## AgCdAlTe3 (space group Cm)
HSE06 results
lattice thermal conductivity κ$_a$ at 300 K (Boltzmann transport, HSE06 hybrid functional): 2.18 W m-1 K-1
lattice thermal conductivity κ$_b$ at 300 K from HSE06 BTE calculations: 2.61 W m-1 K-1
phonon thermal conductivity along c at 300 K from Boltzmann transport calculations with the HSE06 hybrid functional: 2.21 W m-1 K-1
Λ at κ$_{cum}$/κ$_L$ = 0.5 (HSE06 phonon BTE, 300 K): 116.4 nm
average isotopically pure lattice thermal conductivity at 300 K (BTE, HSE06): 2.33 W m-1 K-1
four-phonon scattering fraction for heat-carrying phonons at 300 K (BTE, HSE06): 23.1 %

## perovskite potassium trifluorozincate (space group Pm$\bar{3}$m)
r2SCAN results
mass per unit volume: 4.05 g/cm^3
energy relative to competing phases: -22 meV per atom
cohesion energy: 3.83 eV per atom
measured: density 4.024 g/cm³ (cubic perovskite, 295 K, X-ray density)

## Al$_{10}$Fe$_2$Th (space group Cmcm)
r2SCAN results
incompressibility: 101 GPa

## Ir$_3$Th$_7$ (space group P6$_3$mc)
r²SCAN, intrinsic part, bands filled at 300 K results
SHC for spin along the spin-current direction (r2SCAN): 120 ħ/e S/cm
spin Hall conductivity σ$_{SH}$ from the r2SCAN meta-GGA: 413 ħ/e S/cm

## B2 CoFe (space group Pm$\bar{3}$m)
r2SCAN results
cell volume per atom: 11.4 A^3/atom
measured: volume 11.66 Å³/atom (diffraction)

## α-lanthanum(III) sulfide
r²SCAN+rVV10 results
maximum directional lattice thermal conductivity at 300 K from the Boltzmann transport equation with r2SCAN: 3.85 W m-1 K-1

## La$_2$NaO$_6$Os (space group P2$_1$/c)
r²SCAN with the gap of HSE06, with independent particles results
extinction coefficient k of the film at 193 nm: 0.24
real part of the film's complex refractive index at 193 nm: 2.13

## scheelite strontium tungstate (space group I4$_1$/a), temperature: 300
HSE06 results
maximum directional lattice thermal conductivity κ$_{lat}$ at T = 300 K (BTE with HSE06 force constants): 2.60 W m-1 K-1
average isotopically pure lattice thermal conductivity at 300 K (BTE, HSE06): 2.58 W m-1 K-1
four-phonon scattering fraction for heat-carrying phonons at 300 K (BTE, HSE06): 7.4 %
Λ at κ$_{cum}$/κ$_L$ = 0.5 (HSE06 phonon BTE, 300 K): 14.7 nm
lattice thermal conductivity κ$_a$ at 300 K (Boltzmann transport, HSE06 hybrid functional): 2.60 W m-1 K-1
lattice thermal conductivity κ$_b$ at 300 K from HSE06 BTE calculations: 2.60 W m-1 K-1
measured: thermal conductivity 3.133 W/(m K) (in the basal plane, 303.15 K, laser flash diffusivity with DSC specific heat)

## Y3Ru (space group Pnma)
PBEsol results
incompressibility: 65 GPa

## Co$_5$GeMn$_6$ (11$\bar{2}$0) surface (space group P3m1)
r2SCAN results
work function Φ: 4.41 eV

## molybdenum mononitride (MoN) (space group P6$_3$/mmc)
r2SCAN results
r2SCAN electron-phonon resistivity at 300 K in the lowest-resistivity direction, including any SOC correction: 14.05 micro-ohm cm

## GeHLa (001) surface (space group Pnma)
r2SCAN results
surface formation energy: 0.97 J/m^2

## I3 Sn1 Tl1 (space group Cmcm, No. 63)
HSE06 results
smallest vertical energy difference, up to 5 eV, between the electron band and the next band near the conduction band edge in HSE06: 0.36 eV

## Nd$_6$Zn$_5$ (space group I4/mmm)
PBEsol results
G: 28 GPa
modulus of elasticity: 73 GPa

## ε-Hf$_3$N$_2$ (01$\bar{1}$2) surface
r2SCAN results
work function Φ: 3.60 eV

## Bi$_2$TeY$_3$ (space group P$\bar{3}$m1)
r²SCAN+rVV10 results
cell volume per atom: 30.4 A^3/atom

## Co$_3$Ga$_5$Sc$_2$ (space group Ibam)
r2SCAN results
total magnetic moment per atom: 0.00 Bohr magnetons per atom

## C$_4$GaNb$_8$ (space group C2/m)
r2SCAN results
ħω_p (r²SCAN): 2.80 eV
r2SCAN resistivity of a square wire of width 8 nm at 300 K: 65.3 micro-ohm cm
phonon contribution to the resistivity at 77 K (Ziman formula, r2SCAN meta-GGA): 9.32 micro-ohm cm
Drude mean free time of electrons at 300 K from the r2SCAN functional: 8.1 fs
r2SCAN phonon-limited TCR at 300 K: 0.398 % per K
maximum-to-minimum directional resistivity ratio: 2.18

## Ni$_9$U$_2$Y (space group R$\bar{3}$m)
Meep, on r²SCAN results
extinction ratio of the wire grid at 193 nm: 14.5 dB
pass-axis transmittance of the wire grid at 193 nm: 29 %

## InPdZn (space group Pnma)
r²SCAN+rVV10 results
plasma energy along the a direction: 4.92 eV
Drude plasma frequency for E ∥ b: 7.77 eV
c-axis plasma frequency: 6.44 eV
free-carrier plasma frequency along the direction where it is highest: 7.77 eV

## O$_6$SrTeTi (space group P312)
DD-RSH-CAM with spin-orbit coupling results
calculated band gap E$_g$: 6.14 eV

## Al$_5$Pd$_2$Sr (space group P4mm)
r2SCAN results
total magnetic moment per atom: 0.00 Bohr magnetons per atom

## hafnium carbodiimide (Hf(CN$_2$)$_2$) (space group Pbcn)
DD-RSH-CAM with spin-orbit coupling results
calculated band gap E$_g$: 5.26 eV

## Al$_3$Pd$_2$Ti (110) surface (space group P4/mmm)
r2SCAN results
surface formation energy: 1.56 J/m^2